DFT results

formula; symmetry; case; experimental value; theory; remark; result
LiBO2; I-42d; -; LiBO2 (P21/c): optical gap = 7.56 eV (vacuum-UV transmission cutoff); DFT-PBEsol; -; calculated band-gap energy 7.20 eV
tetragonal HfZr2Au; P4/mmm; -; -; DFT-r2SCAN; -; E_form -0.34 eV/atom
Cs3Br2I; P-3m1; -; -; rSCAN; -; calculated band-gap energy 4.33 eV
hexagonal HfZrCSe; P63mc; -; -; LDA+SOC; doubtful: it includes the strain energy of another functional's geometry; E_form -1.31 eV/atom
orthorhombic Cs2AuAs; Cmcm; -; -; rev-vdW-DF2; doubtful: it includes the strain energy of another functional's geometry; E_form -0.51 eV/atom
Mo2ReSSe5; Cm; -; -; DFT (LDA); doubtful: it includes the strain energy of another functional's geometry; E_form -0.60 eV/atom
cubic SrHg3F8; Pm-3m; -; -; DFT (LDA); -; electron band mass 0.39 m₀
BaCrF6; R-3m; -; -; DFT-r2SCAN; doubtful: the run may have ended in a false, metastable or unconverged electronic or spin state; lowest optical phonon frequency at Γ (imaginary shown as negative) -639.1 cm-1
trigonal Co2Zn2Si; P-3m1; -; -; MACE-MPA-0 (machine-learned potential); -; V/N 13.2 A^3/atom
bcc barium; -; +3% biaxial strain in the (001) plane, other dimensions held; -; DFT (LDA); -; "average DOS within approximately ±0.2 eV of the Fermi level 1.271 states/eV per atom; Fermi velocity averaged over the Fermi surface 3.805 10⁵ m/s; elastic strain energy 6.792 meV/atom; average in-plane stress (tensile positive) 0.612 GPa"
trigonal PtVTe3S; P3m1; -; -; DFT (LDA); doubtful: it includes the strain energy of another functional's geometry; E_form -0.37 eV/atom
BaPdGeSi2; I4mm; -; -; optB88-vdW; -; V/N 21.5 A^3/atom
rhombohedral ThOHBr; R-3m; on the lattice of ThOHCl; -; RS-DDH; -; calculated band-gap energy 4.77 eV
rhombohedral barium bismuthate; -; +2.25% biaxial strain in the (11-20) plane; "unstrained BaBiO3 (R-3): a = 6.173, c = 15.015 Å (diffraction); unstrained BaBiO3 (orthorhombic): density = 7.88 g/cm³"; DFT-r2SCAN; -; "cell length c 15.30 Å; mass density 7.756 g/cm^3; mean nearest-neighbour (NN) spacing 2.277 Å"
rhombohedral Mg2Zn3O5; R3m; -; -; DFT-r2SCAN; -; V/N 11.8 A^3/atom
chalcopyrite CuAlS2; I-42d; +3% uniaxial strain along [001], other dimensions held; unstrained CuAlS2 (I-42d): highest zone-centre phonon = 446 cm⁻¹ (single crystal, 300 K, Raman scattering); DFT-PBEsol; without LO-TO splitting; top zone-centre optical mode 422 cm-1